Fe3Ga4 (C2/m): theory against experiment

Volume. Calculations give 13.7 Å³/atom with r²SCAN. In the lab it is 13.88 Å³/atom (diffraction).

Debye temperature. Calculations give 407 K with r²SCAN. In the lab it is 230 K (base-centred monoclinic, calorimetric, specific heat).

Band gap. Calculations give 0.00 eV with r²SCAN. In the lab it is 0 eV (a metal, no gap).